tetragonal HfZr₂NbS₈ in #139; DFT (PBEsol); calculated VBM–CBM gap: 0.00 eV
orthorhombic Hf₂ZnAl in #38; HISS+SOC; calculated VBM–CBM gap: 0.00 eV
orthorhombic CoCu₄Al₇ in #35, at 4 GPa; DFT (PBEsol); calculated VBM–CBM gap: 0.00 eV
trigonal Cr₂MoS₂Se₄ in #156; PBEsol+DMFT; calculated VBM–CBM gap: 0.45 eV
YCdAsO in P4/nmm, on the lattice of YZnAsO; DFT (PBEsol); calculated VBM–CBM gap: 1.11 eV
orthorhombic SbB₃N₄ in #38; DFT (PBEsol); calculated VBM–CBM gap: 0.00 eV
C10H10Br2CdN6O2 in P-1, on the lattice of C10H10Cl2CdN6O2; HSE06+D3(BJ); calculated VBM–CBM gap: 3.22 eV
rhombohedral ordered CdSe₀.₈Te₀.₂ in #160, +1% (112̄0) biaxial strain, out-of-plane dimension fixed; DFT (PBEsol); calculated VBM–CBM gap: 0.00 eV; vs measured: CdSe0.8Te0.2 (alloy, P63mc): band gap 1.56 eV (film, optical absorption)
tetragonal Hf₃Au₅ in #123; MN15-L; calculated VBM–CBM gap: 0.00 eV
hexagonal YNiGe in #194, lattice parameters set to LaNiGe values; PBEsol+DMFT; calculated VBM–CBM gap: 0.00 eV
orthorhombic MnAl₆, -2.4% strain along [010], no Poisson relaxation; hybrid DFT (HSE06); calculated VBM–CBM gap: 0.00 eV; vs measured: unstrained MnAl6 (Cmcm): band gap 0 eV (metallic, no gap)
orthorhombic Hf₃NbCN₃ in #38, -0.5% biaxial strain parallel to (001); DFT (PBEsol); calculated VBM–CBM gap: 0.00 eV
body-centered cubic silver phosphate, ε_[001] = -1.6%, uniaxial; sX-LDA; calculated VBM–CBM gap: 1.85 eV
rhombohedral CB₄Cl₆O in #160, at 0.5 GPa; B1WC; calculated VBM–CBM gap: 5.34 eV
monoclinic ZrPt₂S₆ in #12, ε_[010] = -1%, uniaxial; rev-vdW-DF2; calculated VBM–CBM gap: 0.76 eV
rhombohedral Ba₃V₂O₈ (barium orthovanadate) in #166; hybrid DFT (HSE06); calculated VBM–CBM gap: 5.34 eV; vs measured: optical gap 4.0 eV (rhombohedral, fundamental absorption boundary, optical absorption)
BiOI (bismuth oxyiodide), ultrathin sheet, +1.5% equibiaxial in-plane strain; DFT (PBEsol); calculated VBM–CBM gap: 1.43 eV
rhombohedral Ca₂TiRh₃ in #166, +3.6% (112̄0) biaxial strain, out-of-plane dimension fixed; DFT (r2SCAN); calculated VBM–CBM gap: 0.00 eV
monoclinic GeBiSbTe₄ in #8, -2.4% biaxial strain parallel to (100); hybrid DFT (HSE06); calculated VBM–CBM gap: 0.36 eV; vs measured: unstrained GeBiSbTe4 (trigonal, R-3m): band gap 0.2 eV
rhombohedral TiSe₂ (titanium diselenide) in #166, +1.6% biaxial strain parallel to (0001); r2SCAN+rVV10; calculated VBM–CBM gap: 0.00 eV; vs measured: unstrained TiSe2 (P-3m1): band gap 0.07 eV
tetragonal Fe₂Pt₅Zn in #139, antiferromagnetic order between adjacent (001) planes; HSE12; calculated VBM–CBM gap: 0.00 eV
Cd3SnS3Se in P4/mmm; DFT (LDA); calculated VBM–CBM gap: 0.00 eV
La2Co2Si in R-3m; hybrid DFT (HSE06); calculated VBM–CBM gap: 0.00 eV
monoclinic La₄Bi₃Te in #13; r2SCAN+rVV10; calculated VBM–CBM gap: 0.00 eV